Zr4Se4TeS3, two-dimensional structure; DFT-PBE; enthalpy of formation -1.4 eV atom⁻¹
RhTaO4 (1 1 0) (I4_1md, No. 109), slab thickness = 9.5 Å; DFT-PBEsol; conduction band minimum below the vacuum level 6.1 eV
CdIn (1 1 0) (P4/nmm, No. 129), slab thickness = 4.5 Å; PW91; E_surf 0.5 J m⁻²
ordered Sc0.5Al0.5N (1 1 0) (P4/mmm, No. 123), slab thickness = 19.3 Å; DFT-PBEsol; conduction band minimum below the vacuum level 2.7 eV
HgMg3S3Se (11-20) (P3m1, No. 156), slab thickness = 8.3 Å; WC; conduction band minimum below the vacuum level 3.7 eV
ordered Ga0.5Al1.5O3 (R3, No. 146), neutral Ga_Al (site 2 of 3), relative to the pure elements, supercell of 40 atoms; PBEsol+D3 (remark: doubtful: it includes the strain energy of another functional's geometry); formation energy 2.9 eV
ordered ZnTe0.75S0.25 (P-43m, No. 215); Stillinger-Weber (force field); volume 26 Å³/atom
1T-PtSe2 (P-3m1), neutral Se vacancy, under -2% of biaxial strain in the (0001) plane, 27-atom cell; PBE+D3(BJ); electronic DOS in a window of about ±0.4 eV centered on the Fermi energy 0.316 states/eV per atom
ordered Sb2S1.5Te1.5 (Cm, No. 8), two-dimensional structure, 2 ML; revPBE+D3 (remark: doubtful); conduction band minimum below the vacuum level 5.2 eV
In2AlAsSb2 (Imm2), Zn substituting for Al, under -4.5% of biaxial strain in the (001) plane ({001} on the underlying tetragonal axes), 1 in 5; PBEsol+D3 (remark: doubtful: it includes the strain energy of another functional's geometry); energy of substitution 0.8 eV
ZrRuN2 (11-20) (R-3m, No. 166), slab thickness = 6.6 Å; DFT-PBE; E_surf 2.6 J m⁻²
Hf3Zr3N4O6 (Cm), V substituting for Hf (site 3 of 3), 16.7% V; DFT-r2SCAN; net μ_spin per cell 1 μB; largest single-site spin moment (m_max) 0.843 μB
Sb2Se2Te (R3m, No. 160); HSE06@PBE (remark: doubtful: the step to a band edge, which was taken from another method's bands, may not hold here); computed electronic band gap 0.2 eV
pyrite-type PdSe2; optB86b-vdW; electronic DOS in a window of about ±0.4 eV centered on the Fermi energy 0.566 states/eV per atom
InGaO3 (0001) (R-3, No. 148), slab thickness = 4.7 Å; PBE+D3(BJ) (remark: doubtful: it includes the strain energy of another functional's geometry); E_surf 1.5 J m⁻²
In4AlP3As2 (R3m, No. 160); DFT (LDA); volume 25 Å³/atom
zinc-blende Si0.5Ge0.5; LAK; volume 22 Å³/atom
Ga2Al2P3As (0 1 0) (Cm, No. 8), slab thickness = 9.8 Å; DFT-PBE; computed electronic band gap 1.0 eV
ordered Ga0.5Al0.5P (1 0 0) (P-4m2, No. 115), slab thickness = 17.3 Å; DFT (LDA); mean distance to the closest neighbouring atom 2.329 Å; vertical distance between the film's topmost and bottommost nuclei 15.73 Å; minimum atomic pair distance r_min 2.300 Å
Mo2C (Pbcn), (010) surface, 6.1 Å film; DFT-PBE; mean distance to the closest neighbouring atom 2.075 Å; vertical distance between the film's topmost and bottommost nuclei 4.638 Å; minimum atomic pair distance r_min 2.038 Å
Ti2SiGe (Pmmm), neutral H interstitial, 32-atom cell, from the pure elements; MACE-MPA-0 (machine-learned potential); formation energy 0.6 eV
ordered Zr0.5Ti0.5Si (Pmn2_1, No. 31); optB88-vdW; electronic DOS in a window of about ±0.2 eV centered on the Fermi energy 0.303 states/eV per atom
ordered Ge0.5Si0.5O2 (0 1 0) (P2_1/c, No. 14), slab thickness = 8.6 Å; HSE06@PBE; computed smallest valence-to-conduction band gap at the same k-point 4.844 eV
TaGe2 (P6_222, No. 180); DFT-PBEsol; volume 16 Å³/atom [experiment: volume 15.79 Å³/atom (diffraction)]
In2AlNSb2 (11-20) (P3m1, No. 156), slab thickness = 8.3 Å; optB88-vdW; ionization potential (IP) 4.8 eV
Si2P2S (Cmc2_1, No. 36); DFT-PBEsol; bulk modulus B 41 GPa
LiF (Fm-3m); HSE06+D3(BJ); computed electronic band gap 12.3 eV [experiment: band gap 13.6 eV (NaCl structure)]
half-Heusler ScPdSb (F-43m), (110) surface, 6.7 Å film; DFT-HSE06 (remark: doubtful: the step to a band edge, which was taken from another method's bands, may not hold here); computed electronic band gap 0.0 eV [experiment: bulk ScPdSb (F-43m): band gap 0.23 eV]
ordered Ge0.75Si0.25 (P-6m2, No. 187), P_Ge (site 1 of 3), substitution level 1/24; DFT (LDA); energy of substitution 0.2 eV
RuTiO4 (Cmmm), (010) surface, 10.0 Å film; DFT-PBE; magnetization M 0.2 μ_B/atom
ordered W0.5Mo0.5O3 (Pm, No. 6), two-dimensional structure, 1-layer; DFT (LDA) (remark: doubtful: it includes the strain energy of another functional's geometry); enthalpy of formation -2.3 eV atom⁻¹
PbFCl-type BaHCl (1 0 0), slab thickness = 6.5 Å; DFT-PBEsol; conduction band minimum below the vacuum level 1.3 eV